According to r²SCAN, ZnGaO(PO4) (Pnnm) has a volume of 12.1 Å³ per atom. According to r²SCAN, Cs6MgTl6Ge6 (R-3) has a volume of 40.4 Å³ per atom. At the r2SCAN+rVV10 level, DyInI3Br (P21/c) shows a volume of 40.6 Å³ per atom. According to r2SCAN+rVV10, Po5Te4I (R-3m) has a volume of 35.3 Å³ per atom. According to r2SCAN+rVV10, KCa3GaAl2Ge3O14 (Cm) has a volume of 13.4 Å³ per atom. According to r²SCAN, Ti3O2N2 (Pmmm) has a volume of 10.3 Å³ per atom. At the r2SCAN+U level, Cu2(NH3)4SO4 (I-42d) shows a volume of 9.7 Å³ per atom. According to r²SCAN, La3AgIn2Se8 (Cmc21) has a volume of 26.1 Å³ per atom. At the r²SCAN level, PbTbF5 (P3m1) shows a volume of 15.1 Å³ per atom. According to r²SCAN, Al3Ge (Cmcm) has a volume of 17.9 Å³ per atom. At the r²SCAN level, Sr4Re6O19 (I23) shows a volume of 13.5 Å³ per atom. According to LDA, AgGaI4 (I-4) has a volume of 35.3 Å³ per atom. According to r2SCAN+rVV10, ThVO4Cl (C2/m) has a volume of 17.3 Å³ per atom. According to r²SCAN, Li2Ba3Fe4As6 (Fmmm) has a volume of 22.3 Å³ per atom. According to HSE06, 2H-VS2 has a volume of 20.0 Å³ per atom. At the r2SCAN+rVV10 level, InZrSe3 (P-3m1) shows a volume of 27.0 Å³ per atom. At the r²SCAN level, Mn5Fe2H13 (P-31c) shows a volume of 7.4 Å³ per atom. At the r2SCAN+U level, FeGaAl2O6 (R3) shows a volume of 9.2 Å³ per atom. According to HSE06+D3, ordered Mg0.5Cd0.5Cl2 (P2/m) has a volume of 23.0 Å³ per atom. According to r²SCAN, AlNbO3 (Pmn21) has a volume of 10.9 Å³ per atom. According to r2SCAN+U, FeAlBP3O12 (P-3) has a volume of 11.1 Å³ per atom. According to rev-vdW-DF2, GeSe (Cmcm) has a volume of 22.7 Å³ per atom. In experiments on GeSe (Pnma), the volume is 22.91 Å³/atom (diffraction). At the r²SCAN level, La8Ge10Si8O13 (P-3m1) shows a volume of 18.6 Å³ per atom. According to r²SCAN, BaSrPbSi3O9 (P-1) has a volume of 15.2 Å³ per atom. At the r2SCAN+rVV10 level, Tm2Te3 (Fddd) shows a volume of 33.0 Å³ per atom. According to optB86b-vdW, Sc2Te3 (C2/m) has a volume of 29.3 Å³ per atom. As measured, Sc2Te3 (Fddd) has a volume of 29.41 Å³/atom (298 K, diffraction). According to r²SCAN, YSc2Se3 (P-3m1) has a volume of 21.5 Å³ per atom. According to r2SCAN+rVV10, ordered BaAlGe0.75Si0.25 (P-6m2) has a volume of 28.0 Å³ per atom. At the HSE06 level, CaCl2-type CaBr2 shows a volume of 33.7 Å³ per atom. Measurements on it find a volume of 32.74 Å³/atom (diffraction). According to r²SCAN, CrMn4Cu2Al5Si6 (R-3m) has a volume of 14.3 Å³ per atom. According to PBEsol, BaGa3AlThN6 (P1) has a volume of 13.9 Å³ per atom. According to r²SCAN, NiCu3Ga4Al4 (I-42m) has a volume of 15.4 Å³ per atom.